Q: What does DFT-r2SCAN give for 6H-ZnS (P63mc) (-1.5% uniaxial strain along [11-20])?
A: The hole effective mass m_h* harmonically averaged over directions is 0.494 m_0, the strain energy E_s is 1.329 meV atom⁻¹ and the uniaxial stress σ (positive in tension) is -1.450 GPa.
Measurements on unstrained ZnS (phase not stated) find a hole mass of 0.58 m_e (300 K, zincblende and wurtzite not distinguished).

Task: estimate the AM05 result for SrS3 (P-42_1m).
Answer: hole effective mass m_h* harmonically averaged over directions 1.071 m_0, Voigt–Reuss–Hill shear modulus 30.58 GPa, Young's modulus E in the Hill approximation 74.98 GPa, elastic constant C11 81.05 GPa and elastic constant C12 44.35 GPa

Q: What does DFT-r2SCAN give for Al4SnSb2Se (I-42m)?
A: The hole effective mass m_h* harmonically averaged over directions is 0.286 m_0, the Voigt–Reuss–Hill shear modulus is 30.59 GPa, the Young's modulus E in the Hill approximation is 77.14 GPa, the elastic constant C11 is 81.50 GPa and the elastic constant C12 is 41.19 GPa.

Task: estimate the DFT-r2SCAN result for MgBi2O4 (C2/m) (at 1.5 GPa).
Answer: hole effective mass m_h* harmonically averaged over directions 0.916 m_0

Task: estimate the DFT-PBEsol result for Ba2SrCdTe4 (P2/m).
Answer: hole effective mass m_h* harmonically averaged over directions 0.295 m_0, Voigt–Reuss–Hill shear modulus 15.38 GPa, Young's modulus E in the Hill approximation 40.40 GPa, isotropic Poisson ratio (VRH) 0.314 and polycrystalline longitudinal sound velocity 3.185 km s⁻¹

Q: What does DFT-r2SCAN give for InGa3Al4N8 (P3m1) (at 3 GPa)?
A: The hole effective mass m_h* harmonically averaged over directions is 0.822 m_0.

Task: estimate the GLLB-SC result for TiS3 (P2_1/m) ([010]–[001] shear strain: +4.5%).
Answer: hole effective mass m_h* harmonically averaged over directions 0.712 m_0
As measured, unstrained TiS3 (P21/m) has a hole mass of 0.95 m_e (along b, nano-ARPES).

Q: What does DFT (LDA) give for C16H4F6P2Se2 (P-1)?
A: The hole effective mass m_h* harmonically averaged over directions is 2.637 m_0.